Computed values

- Nb4TiN5 [I4/mmm], -0.5% biaxial strain in the (100) plane: SevenNet-l3i5 (machine-learned potential) volume per atom 10.8 Å³ per atom
- Ta₆AgAl [Pm3̄], +1.5% biaxial strain in the (001) plane: LDA volume per atom 17.1 Å³ per atom
- BiP₆ [C2/m], +0.5% uniaxial strain along [001]: GGA-PBEsol volume per atom 18.4 Å³ per atom
- Ti₅MoN₆ [C2/m], -1.2% uniaxial strain along [001]: PET-MAD-S 1.6 (machine-learned potential) volume per atom 9.5 Å³ per atom
- AuIn₄ [C2/m], +2% biaxial strain in the (100) plane: PET-OMAD-S (machine-learned potential) volume per atom 24.2 Å³ per atom
- CsYTi₂O₆ [P4/mmm]: SevenNet-0 (machine-learned potential) volume per atom 12.5 Å³ per atom
- W₂Mo₂SeTe₇ [P3m1]: rev-vdW-DF2 volume per atom 25.0 Å³ per atom
- ScGaN2 [P4/mmm], at 3 GPa: GGA-PBE volume per atom 10.6 Å³ per atom
- Ir₂Ni₆GeSi₇ [Pm], -0.5% biaxial strain in the (001) plane: GGA-PBEsol volume per atom 12.6 Å³ per atom
- Al₃PSb₂ [I4̄m2]: r²SCAN volume per atom 26.2 Å³ per atom
- cubic Rb₃Bi: PET-OMAD-S (machine-learned potential) volume per atom 44.3 Å³ per atom
- NbW2Al6 [C222]: PET-MAD-S 1.6 (machine-learned potential) volume per atom 15.6 Å³ per atom
- GaAl₂ [C2/c], at 4 GPa: PET-OMAD-S (machine-learned potential) volume per atom 15.7 Å³ per atom
- beta-silicon carbide, +2.4% uniaxial strain along [110]: PBEsol+D3(BJ) volume per atom 10.5 Å³ per atom; vs measured: unstrained SiC (F-43m): volume 10.35 Å³/atom (diffraction)
- GeSiO₄ [P2₁], at 3 GPa: MACE-MPA-0 (machine-learned potential) volume per atom 13.8 Å³ per atom
- WMo₂N₃ [P6̄m2]: PET-OMat-S (machine-learned potential) volume per atom 10.1 Å³ per atom